Calculations on C11H19Cl2FeN2PS (P-1, triclinic) with r²SCAN+rVV10 yield a me* (DOS) of 11 m₀, a conduction band effective density of states Nc at 300 K of 8.8e+20 cm^-3, an energy separation to the next conduction band of the same spin of 0.02 eV, a spin splitting between the conduction band edges of 0.63 eV, a density-of-states mass md* for holes of 16 m₀ and a 300 K effective density of valence-band states NV of 1.6e+21 cm^-3.
With r²SCAN+rVV10, we obtain for C11H9ClN2 (P-1, triclinic) a dNN(H–N) of 1.03 Å, a dNN(C–H) of 1.08 Å, a dNN(C–N) of 1.34 Å, a nearest-neighbour spacing d(C–C) of 1.38 Å and a dNN(C–Cl) of 1.74 Å.
With DFT-r2SCAN, we obtain for TaWCrMn (F-43m, cubic) a volume-specific absorption cross-section σ_abs/V of a small sphere in H₂O (400–700 nm) of 8.0 μm²/μm³ and a volume-specific absorption cross-section σ_abs/V of a small sphere in H₂O (700–1350 nm) of 2.1 μm²/μm³.
With DFT-r2SCAN, we obtain for MoFe2ZnN (P4/mmm, tetragonal) an average Bader volume per Mo atom of 14.7 Å^3, an average Bader volume per Fe atom of 11.3 Å^3, an average Bader volume per Zn atom of 13.9 Å^3 and an average Bader volume per N atom of 8.4 Å^3.
When RhAl (Pm-3m) is measured, the formation enthalpy is -212.7 kJ/mol (powder, direct synthesis calorimetry). Calculations on B2 RhAl (Pm-3m) with DFT-r2SCAN yield a formation enthalpy of -1.17 eV/atom.
Calculations on ZrMoGe (Pnma, orthorhombic) with DFT-r2SCAN yield a volume-specific absorption cross-section σ_abs/V of a small sphere in H₂O (400–700 nm) of 11 μm²/μm³ and a volume-specific absorption cross-section σ_abs/V of a small sphere in H₂O (700–1350 nm) of 5.0 μm²/μm³.
With DFT-r2SCAN, we obtain for MnPdCuGa (F-43m, cubic) a reflectance at a wavelength of 450 nm of 30 %, a reflectance at a wavelength of 550 nm of 49 %, a reflectance at a wavelength of 633 nm of 67 % and a reflectance at a wavelength of 650 nm of 69 %.
With DFT-r2SCAN, we obtain for Ba2Pt3Ga5 (Ibam) an imaginary dielectric function ε2 (interband only) at 3 eV of 9.0 and an imaginary dielectric function ε2 (interband only) at 5 eV of 6.7.
With DFT-HSE06, we obtain for C7H5Cl2FN2O3 (P-1) a calculated band gap Eg of 4.87 eV.
Calculations on RaZnO2 (P3_121, trigonal) with DFT-r2SCAN yield a Vzz at the O nucleus of 7.72 ×10²¹ V/m², a (Vxx − Vyy)/Vzz at the O site of 0.12, a magnitude of the O quadrupole coupling constant of 4.78 MHz and a highest pure quadrupole resonance frequency of oxygen of 1.43 MHz.
Calculations on CaAu2 (P6_3/mmc, hexagonal) with DFT-r2SCAN yield a formation enthalpy of -0.75 eV/atom.
With DFT-r2SCAN, we obtain for Sr2Ca2P2O (I4/mmm) a shear modulus of elasticity of 45.6 GPa, a Young's modulus of elasticity of 110 GPa, a Poisson's ratio ν of 0.20, a density ρ of 3.37 g/cm^3, a bulk modulus of elasticity of 61.2 GPa and a universal anisotropy of 0.10.